Simulation summary

## Sr3Nb2As4 (space group P21/c)
DFT (r2SCAN) results
theoretical density: 5.11 g cm⁻³
energy above the convex hull of competing phases: 60 meV/atom
cohesive energy per atom: 4.35 eV/atom

## SnIr2O7 (space group C2221)
r²SCAN+rVV10 results
volume: 10.9 Å³/atom

## Ti6Ge (space group Cmcm)
DFT (r2SCAN) results
largest atomic magnetic moment: 0.63 Bohr magnetons
magnetization: 0.01 T
absolute DOS spin polarization at EF: 10 %

## SrCa2RuH8 (space group P-3m1)
DFT (r2SCAN) results
theoretical density: 3.13 g cm⁻³
energy above the convex hull of competing phases: 68 meV/atom
cohesive energy per atom: 3.21 eV/atom

## NaCu2MnTc4O12 (space group Immm)
r²SCAN+U+rVV10 results
shear modulus: 97 GPa
Young's modulus: 256 GPa

## indium sulfide (In2S3) (space group I41/amd)
DFT (r2SCAN) results
volume: 24.1 Å³/atom
lab value: volume = 23.49 Å³/atom (293 K, diffraction)

## NiAs-type manganese selenide
DFT (r2SCAN) results
magnetic moment per atom: 0.00 μB per atom

## BiRuTaO7 (space group Imma)
r²SCAN+rVV10 results
remark: the magnetic order is undecided
largest atomic magnetic moment: 0.17 Bohr magnetons
magnetization: 0.03 T
absolute DOS spin polarization at EF: 32 %
energy change from FM to the most stable non-FM ordering: 2 meV per magnetic atom